crystal & symmetry & case & experiment & functional & remark & result \\
\hline
ZrSeS & P-3m1 & - & - & B3PW91 & - & theoretical smallest direct gap 1.840 eV \\
rhombohedral Mg2NiGaO6 & R3 & lattice fixed to that of Mg2PtGaO6 & - & PBEsol & doubtful: the average over energy may be far from the value at the Fermi level itself, and can even change the other way & density of states within about 0.2 eV of the Fermi level 0.617 states/eV per atom; spin polarisation near the Fermi level -74.81 % \\
hexagonal SnSe & P-6m2 & - & SnSe (Pnma): longitudinal speed of sound 2730 m/s (ultrasonic pulse echo), transverse speed of sound 1250 m/s, or 1.25 km/s (ultrasonic pulse echo); SnSe (α, Pnma): Poisson's ratio 0.22 & LDA & - & elastic constant C13 48.10 GPa; elastic constant C33 149.0 GPa; elastic constant C44 23.16 GPa; Poisson's ratio (Hill average) 0.364; longitudinal speed of sound in a polycrystal 3.372 km/s; transverse speed of sound in a polycrystal 1.559 km/s \\
rhombohedral Sr3Bi2O8 & R-3m & - & - & mTASK & - & hole mass (harmonic mean over directions) 1.290 m_e \\
C4Se6 & P21/c & - & - & rVV10 & - & density 3.890 g/cm³; mean distance to the nearest neighbour 1.765 Å; lattice constant a 6.513 Å; lattice constant b 6.549 Å; lattice constant c 10.76 Å; β of the conventional cell 104.0 ° \\
rhombohedral BaB2HfO6 & R-3 & - & BaB2HfO6 (R3c): volume 13.00 Å³/atom (295 K, diffraction) & rSCAN & - & volume 12.8 Å³ per atom \\
V2TaIr9 & P4/mmm & - & - & r²SCAN & - & energy of formation -0.59 eV per atom \\
orthorhombic AgAuIn4 & Ama2 & - & - & PBEsol & - & energy of formation -0.06 eV per atom \\
orthorhombic PbMgLa2O5 & Immm & lattice fixed to that of BaMgLa2O5 & - & PBEsol+D3 & - & hole mass (harmonic mean over directions) 0.899 m_e \\
trigonal SrPbH2O2ClBr & P3m1 & - & - & PBEsol & - & volume 18.9 Å³ per atom \\
monoclinic K4NaLiB2P4 & Cm & under 1 GPa & - & LDA & - & theoretical smallest direct gap 1.877 eV \\
monoclinic V5Pd & C2/m & (001) in-plane biaxial strain of -1.5% & - & PBEsol & - & theoretical band gap 0.00 eV \\
tetragonal Y2BiO2 & I4/mmm & under 2.5 GPa & - & HSE06 & - & density of states within about 0.2 eV of the Fermi level 0.099 states/eV per atom \\
orthorhombic MgInF5 & Immm & - & - & HSE06 & - & volume 13.8 Å³ per atom \\
cubic AgBC4N4 & P-43m & - & - & B1WC & - & volume 18.6 Å³ per atom \\
orthorhombic ScTi2As & Cmcm & lattice fixed to that of ScZr2As & - & MACE-MPA-0 (machine-learned potential) & - & shear modulus (Hill average) 35.45 GPa; Young's modulus (Hill average) 81.07 GPa; Poisson's ratio (Hill average) 0.144; longitudinal speed of sound in a polycrystal 4.474 km/s; transverse speed of sound in a polycrystal 2.886 km/s; elastic Debye temperature 341.7 K \\